compound & symmetry & case & theory & volume [Å³ per atom] & lab value \\
\hline
Y6In3O2 & I4/mmm & +0.8% biaxial strain in the (001) plane & r²SCAN+D3(BJ)-ATM & 25 & - \\
Cr3S4 & R-3 & - & SevenNet-0 (machine-learned potential) & 18 & Cr3S4 (C2/m): volume = 15.71 Å³/atom (diffraction) \\
VTi3C2P2 & P-3m1 & - & PBEsol & 12 & - \\
NiCoBa2Sb2 & P-6m2 & - & MACE-MPA-0 (machine-learned potential) & 29 & - \\
strontium molybdate(IV) (SrMoO3) & I4/mcm & - & vdW-DF2 & 13 & - \\
As4SeO7 & P-1 & - & r²SCAN+D3(BJ) & 17 & - \\
Ti6RuBi & Pm-3 & at 6 GPa & HSE06 & 16 & - \\
SnGa2ZnO6 & R3 & +3% uniaxial strain along [11-20] & PET-MAD-S 1.6 (machine-learned potential) & 11 & - \\